At the PBEsol level, PtAgKF6 [P312, trigonal] (biaxial ε_∥ = +1%, (0001) plane) shows a cell volume per atom of 17.7 Å³/atom.
At the r2SCAN level, rocksalt zinc sulphide shows a cell volume per atom of 16.2 Å³/atom. Experiment gives ZnS (16-layer polytype, P63mc) a volume of 19.78 Å³/atom (diffraction).